{"formula": "Al1 Mo4 Nb1 Pt2", "sg": "P-4m2", "case": "at the lattice parameters of NbMo4Pt2Cu", "xc": "SOGGA11", "density of states within about 0.2 eV of the Fermi energy [states/eV per atom]": 0.808}
{"formula": "scheelite-type barium tungstate", "xc": "HSE06", "volume per atom [Å³/atom]": 17.0}
{"formula": "spinel cadmium indate", "case": "ε_biax = +1.2% in the (111) plane", "xc": "DD-RSH-CAM", "calculated minimum direct band gap [eV]": 3.656}
{"formula": "Pt2 S3 Se3 Ti1", "sg": "P3m1", "xc": "rVV10", "wavenumber of the lowest-lying optical phonon at the Brillouin zone centre (negative if imaginary) [cm-1]": 26.85}
{"formula": "Sn2ZrSe6", "sg": "R-3", "xc": "r²SCAN+D3(BJ)", "ΔHf [eV atom⁻¹]": -0.75}
{"formula": "Ba2 Mo1 O8 W1", "sg": "I-4", "xc": "r2SCAN", "remark": "doubtful", "hole effective mass mh* harmonically averaged over directions [m_0]": 3.216}
{"formula": "Cu3 Mo1", "sg": "Pmm2", "xc": "r²SCAN+rVV10", "density of states within about 0.2 eV of the Fermi energy [states/eV per atom]": 0.566, "mean magnitude of the group velocity on the Fermi surface [10⁵ m/s]": 3.256}
{"formula": "K2FeGeTe4", "sg": "I-42m", "case": "+1% uniaxial strain along [001], other dimensions held", "xc": "PBEsol", "total magnetic moment per atom [μ_B/atom]": 0.50}
{"formula": "Mg2CoO3", "sg": "P-3m1", "xc": "rigid-ion Morse (force field)", "volume per atom [Å³/atom]": 9.5}
{"formula": "Cs2 Hg1 S2", "sg": "I4/mmm", "xc": "r2SCAN", "CBM effective mass [m_0]": 0.52}
{"formula": "Al1 Ba2 Mg2", "sg": "C2/m", "xc": "SOGGA", "volume per atom [Å³/atom]": 33.5}
{"formula": "Ag1 Ni1 Y2", "sg": "Amm2", "xc": "AM05", "density of states within about 0.2 eV of the Fermi energy [states/eV per atom]": 0.669, "mean magnitude of the group velocity on the Fermi surface [10⁵ m/s]": 3.866}
{"formula": "CsKAgSb", "sg": "Ama2", "xc": "SCAN", "calculated energy band gap [eV]": 1.46}
{"formula": "Ag1 Br6 Ca2 Na1", "sg": "R3", "xc": "PBEsol", "average electronic part of the relative permittivity": 3.535, "mean long-wavelength refractive index": 1.880, "birefringence (ne − no)": -0.001}
{"formula": "Fe1 Hf1 Ni1 Si2", "sg": "I-4m2", "case": "-2.4% [001] uniaxial strain", "xc": "AM05", "density of states within about 0.2 eV of the Fermi energy [states/eV per atom]": 0.615, "total energy per atom referenced to zero strain [meV/atom]": 6.010, "uniaxial normal stress (compression negative) [GPa]": -5.859}
{"formula": "CsCl-type potassium hydride", "case": "ε_biax = -1.2% in the (001) plane", "xc": "optPBE-vdW", "calculated energy band gap [eV]": 2.44}
{"formula": "CuSnO2", "sg": "P63/mmc", "xc": "PBEsol", "volume per atom [Å³/atom]": 12.8}
{"formula": "ZrSn2S4Se2", "sg": "P3m1", "xc": "B1WC", "calculated energy band gap [eV]": 1.38}
{"formula": "Ti2MoC2Si", "sg": "P63mc", "xc": "PBEsol", "C33 [GPa]": 372.6, "C44 [GPa]": 186.8, "ν_VRH": 0.237, "vL (polycrystal) [km s⁻¹]": 8.457, "vt (polycrystal) [km s⁻¹]": 4.965, "θD from the mean sound velocity [K]": 723.7}
{"formula": "Al2 In1 N4 Sc1", "sg": "C2/m", "case": "(100) biaxial strain, ε∥ = +1.6%, ε⊥ = 0", "xc": "r2SCAN", "total energy per atom referenced to zero strain [meV/atom]": 8.819, "direction-averaged in-plane stress σip (positive for tension) [GPa]": 8.790}
{"formula": "Co1 Ir1 Si2 Y1", "sg": "I-4m2", "xc": "PBEsol+DMFT", "long-time d-shell moment in the paramagnet (maximum over sites) [Bohr magnetons]": 0.120, "maximum instantaneous local moment of a d shell [Bohr magnetons]": 1.381, "quasiparticle mass enhancement factor m*/mb": 1.131}
{"formula": "α-zinc pyrovanadate", "case": "-1% [001] uniaxial strain", "xc": "r²SCAN+rVV10", "volume per atom [Å³/atom]": 12.8, "observed": "unstrained Zn2V2O7 (C2/m): volume = 12.71 Å³/atom (diffraction)"}
{"formula": "Fe3 Ni1 Zr8", "sg": "P422", "xc": "MACE-MPA-0 (machine-learned potential)", "compression modulus [GPa]": 114}
{"formula": "β-WSnO4", "xc": "r2SCAN", "wavenumber of the lowest-lying optical phonon at the Brillouin zone centre (negative if imaginary) [cm-1]": 48.16}